Calculated properties

Ti2ZrN3 in P-3m1, ordering with P-3m1 symmetry, 17% of pairs unlike | PET-OMat-S (machine-learned potential) | mean atomic volume: 10.5 Å³/atom
HfO2 in P42/nmc, +1.5% biaxial strain in the (001) plane | GGA-PBE | mean atomic volume: 11.5 Å³/atom; vs experiment: unstrained HfO2 (P21/c): volume 11.53 Å³/atom (diffraction)
FeAu2Ni in P4/mmm | PET-OMat-S (machine-learned potential) (remark: not the ground state) | mean atomic volume: 14.8 Å³/atom
V2S5 in P2/m, at a pressure of 3 GPa | r²SCAN+rVV10 | mean atomic volume: 20.2 Å³/atom
Pd5Ca in P6/mmm, (0001)-plane biaxial strain: -0.8% | GGA-PBE | mean atomic volume: 18.5 Å³/atom; vs experiment: unstrained Pd5Ca (P6/mmm): volume 16.15 Å³/atom (diffraction)
TiMo3S8 in P-6m2 | LDA | mean atomic volume: 17.0 Å³/atom
Li2ClBr in P3m1, (0001)-plane biaxial strain: -1% | PET-MAD-S 1.6 (machine-learned potential) | mean atomic volume: 22.4 Å³/atom
Al4Se3S in Cm | PET-OMat-S+D3(BJ) (machine-learned potential) | mean atomic volume: 23.7 Å³/atom
ZrCo5La3O14 in P1 | PBE+U | mean atomic volume: 13.5 Å³/atom
In7P4As3 in Cm, +2.4% biaxial strain in the (001) plane | PET-MAD-S 1.6 (machine-learned potential) | mean atomic volume: 27.7 Å³/atom
β-Si3N4 in P63/m, -1.2% biaxial strain in the (0001) plane | GGA-PBEsol | mean atomic volume: 10.3 Å³/atom; vs experiment: unstrained Si3N4 (P63/m): volume 10.39 Å³/atom (150 K, diffraction)
Al4TaTi in Imma, (100)-plane biaxial strain: +1.6% | GGA-PBEsol | mean atomic volume: 16.0 Å³/atom
Zr2TaNbSi4 in P2/m, -1% biaxial strain in the (100) plane | r²SCAN | mean atomic volume: 18.1 Å³/atom
ZnCdSSe in Pmm2 | GGA-PBE | mean atomic volume: 24.8 Å³/atom
ZnCdO2 in P3m1, (0001)-plane biaxial strain: +2% | MACE-MPA-0+D3(BJ) (machine-learned potential) | mean atomic volume: 14.5 Å³/atom
stishovite (SiO2) in P42/mnm | MACE-MPA-0 (machine-learned potential) | mean atomic volume: 8.1 Å³/atom; vs experiment: volume 7.75 Å³/atom (diffraction)
AlGa3InY3N8 in Pm | PET-OMAD-S+D3(BJ) (machine-learned potential) | mean atomic volume: 13.8 Å³/atom
MgAg2Sc in Fm-3m | revTPSS | mean atomic volume: 18.6 Å³/atom
NiTiO3 in R3c, +2% biaxial strain in the (0001) plane | r²SCAN | mean atomic volume: 10.2 Å³/atom; vs experiment: unstrained NiTiO3 (R-3): volume 10.08 Å³/atom (diffraction)
AlInP2 in P3m1 | GGA-PBEsol | mean atomic volume: 22.8 Å³/atom
TaYBa2F12 in C222, +1% strain applied along the [010] axis | GGA-PBEsol | mean atomic volume: 15.3 Å³/atom
GeSn2N4 in P21/m | r²SCAN | mean atomic volume: 15.2 Å³/atom
Cs3Bi in Fm-3m | r²SCAN | mean atomic volume: 51.4 Å³/atom
Al3PSb2 in Imm2 | r²SCAN+D3(BJ) | mean atomic volume: 25.8 Å³/atom
Ga6AsSb5 in P3m1 | SevenNet-0 (machine-learned potential) | mean atomic volume: 29.0 Å³/atom
GeSi3O8 in Cmmm, (001)-plane biaxial strain: +1% | GGA-PBEsol | mean atomic volume: 8.4 Å³/atom
Mo2S3Te in Imm2, -1.6% strain applied along the [100] axis | PET-MAD-S 1.6+D3(BJ) (machine-learned potential) | mean atomic volume: 19.8 Å³/atom
AlGaIn2O6 in R3, (11-20)-plane biaxial strain: +3% | GGA-PBEsol | mean atomic volume: 11.2 Å³/atom
FePt3 in C2/m | EAM (force field) | mean atomic volume: 13.9 Å³/atom; vs experiment: FePt3 (Pm-3m): volume 14.42 Å³/atom (diffraction)
Ge9Si7 in P3m1, (10-10)-plane biaxial strain: +0.5% | GGA-PBE | mean atomic volume: 22.3 Å³/atom
Al2GaInP4 in P-42m, -2.4% strain applied along the [001] axis | GFN1-xTB (tight binding) | mean atomic volume: 22.5 Å³/atom
hexagonal TaSi2, (11-20)-plane biaxial strain: -1.5% | GGA-PBEsol | mean atomic volume: 14.0 Å³/atom; vs experiment: unstrained TaSi2 (P6422): volume 14.47 Å³/atom (diffraction)